Compound	Symmetry	Case	Method	Remark	Result	measured
L12 PtAu3	Pm-3m	Ni_Pt defect, 1 in 8	SCAN	doubtful: it includes the strain energy of another functional's geometry	substitution energy 0.18 eV	-
orthorhombic GaAl2Bi3 (010) surface	Imm2	6.7 Å film	SevenNet-l3i5 (machine-learned potential)	-	surface energy 0.31 J/m²	-
IrCo2Pt3	P-3m1	-	MACE-MPA-0 (machine-learned potential)	-	shear modulus (Hill average) 113.3 GPa; Young's modulus (Hill average) 297.4 GPa; elastic constant C11 455.6 GPa; elastic constant C12 208.4 GPa; elastic constant C13 161.9 GPa; elastic constant C33 407.9 GPa	-
triclinic SbI3F8	P-1	-	PBEsol+D3	-	mean electron mass 2.88 electron masses	-
tetragonal Sr3Hg2 (100) surface	P4/mbm	4.6 Å film	r2SCAN+SOC	doubtful: it includes the strain energy of another functional's geometry	surface energy 0.56 J/m²	-
alpha-cristobalite SiO2	P41212	H_i^× defect, 24-atom cell	GGA-PBEsol	-	calculated widest gap near the Fermi level 3.367 eV; calculated gap between filled and empty levels 3.367 eV	undoped SiO2 (phase not stated): band gap 9.0 eV (300 K)
orthorhombic TiPBr	Pmmn	sheet, 2 layers	optB88-vdW	-	work function 5.73 eV	-
monoclinic SnGeSiN4	Pm	-	GGA-PBE	-	calculated widest gap near the Fermi level 1.501 eV; calculated gap between filled and empty levels 1.501 eV	-
CoSi2	-	(111) film, about 12 Å thick, with W for the outermost Si	GGA-PBE	-	density of states within about 0.2 eV of the Fermi level 0.497 states/eV per atom; spin polarisation near the Fermi level 37.35 %	-
monoclinic Te2GeO6	P21/c	-	GGA-PBEsol	-	volume 14.8 Å³ per atom	volume 14.81 Å³/atom (293 K, diffraction)
δ-GaSe	P63mc	-	LDA	-	calculated smallest direct gap 0.581 eV	GaSe (P63mc): band gap 3.0 eV (film, 2 layers, 77 K, scanning tunnelling spectroscopy)
Hf2ZrTiO8	Pm	-	GGA-PBEsol	-	mean distance from Hf to its 7 nearest neighbours 2.138 Å	-